At the DFT (PBEsol) level, MgZn3S2Se2 (R3m) (-1% uniaxial strain along [0001]) shows a cell volume per atom of 21 Å³/atom.

According to PET-OMat-S (machine-learned potential), BiSbIn$_2$O$_6$ (Pmn2$_1$) (+2% uniaxial strain along [001]) has a cell volume per atom of 14 Å³/atom.

Experimentally, AgTlTe (Pnma) has a volume of 27.44 Å³/atom (diffraction). According to DFT (PBEsol), AgTlTe (Cmcm) has a cell volume per atom of 27 Å³/atom.

At the HSE06 hybrid DFT level, InGa$_4$N$_5$ (R3m) shows a cell volume per atom of 12 Å³/atom.

Experimentally, CV2 (Pbcn) has a volume of 10.99 Å³/atom (diffraction). According to PET-MAD-S 1.6 (machine-learned potential), CV$_2$ (P$\bar{3}$m1) has a cell volume per atom of 11 Å³/atom.

According to DFT (PBEsol), Pb3CdSe4 (C2/m) (-2.25% biaxial strain in the (010) plane) has a cell volume per atom of 26 Å³/atom.

When Cu2CdSiS4 (Pmn21) at ambient pressure is measured, the volume is 19.24 Å³/atom (diffraction). According to DFT (PBEsol), wurtz-stannite Cu$_2$CdSiS$_4$ (at 7.5 GPa) has a cell volume per atom of 17 Å³/atom.

According to SevenNet-0 (machine-learned potential), YHfNbO6 (P-31c) has a cell volume per atom of 14 Å³/atom.

At the DFT (PBEsol) level, In4BNP4 (R3m) shows a cell volume per atom of 20 Å³/atom.

According to PET-OMAD-S (machine-learned potential), Ag$_5$Sn (P$\bar{6}$2m) has a cell volume per atom of 18 Å³/atom.

Experimentally, unstrained Fe3Ge (P63/mmc) has a volume of 12.21 Å³/atom (diffraction). At the DFT (PBEsol) level, L12 Fe$_3$Ge (-2% uniaxial strain along [111]) shows a cell volume per atom of 11 Å³/atom.

According to DFT (PBEsol), Sc$_2$Ag$_2$C (R$\bar{3}$m) has a cell volume per atom of 17 Å³/atom.

According to DFT-LDA, Ag$_2$AsS$_3$ (Imm2) (-1.5% biaxial strain in the (100) plane) has a cell volume per atom of 20 Å³/atom.

According to OFR2, TaNiGa (P-6m2) has a cell volume per atom of 14 Å³/atom.

According to DFT (PBEsol), Cd$_2$HgZnTeSe$_2$S (Pm) has a cell volume per atom of 27 Å³/atom.

In the lab, GeF4 (I-43m) shows a volume of 16.50 Å³/atom (diffraction). According to HSE06+D3, GeF$_4$ (I$\bar{4}$3m) has a cell volume per atom of 16 Å³/atom.